Simulation summary

Compound & Symmetry & Case & Theory & Result & observed \\
\hline
Sc5Zr4N10 & C2/m & - & r2SCAN meta-GGA & ρ 5.25 g/cc; energy relative to competing phases 45 meV per atom; cohesive energy per atom 6.77 eV per atom; D(E_F) 0.12 per eV per atom & - \\
(001) Zr6Co2N surface & C2/m & - & r2SCAN meta-GGA & work function Φ 3.0 eV & - \\
HfSnO4 & P2/c & - & HSE06 hybrid DFT & calculated minimum direct band gap 5.32 eV; calculated band-gap energy (incl. SOC) 5.28 eV & - \\
TiNbN2 & P4/mmm & - & RPA on RPBE's orbitals, for r2SCAN's lowest face & surface energy in the random phase approximation 1.61 J/m^2 & - \\
BiScTe3 & P21/m & - & r2SCAN+rVV10 & net spin moment 0.0 Bohr magnetons per atom & - \\
rhombohedral diantimony tritelluride & - & - & r2SCAN meta-GGA & volume 34 Å³/atom & volume = 31.24 Å³/atom (diffraction) \\
NaAgGa2O4 & I-4 & (100) surface & r2SCAN meta-GGA & CO adsorption energy (ΔE_ads) at a cationic metal or metalloid center -0.87 eV & - \\
Y2FeCrO6 & P2_1/c & - & r2SCAN+U & net spin moment 0.2 Bohr magnetons per atom & - \\
Bi23Ge2SbO40 & P1 & - & r2SCANh & calculated band-gap energy (incl. SOC) 3.24 eV; ρ 9.03 g/cc; energy relative to competing phases 5 meV per atom & - \\
(101) MgAl surface & P4/mmm & - & RPBE & ΔE_H (RPBE) -0.04 eV & - \\
TiSeS & P2_1/m & - & r2SCAN+D4 & net spin moment 0.0 Bohr magnetons per atom & - \\
Li2CoAlO4 & C2/m & neutral O vacancy & r2SCAN+rVV10 & change in net magnetic moment per vacancy 0.00 Bohr magnetons & - \\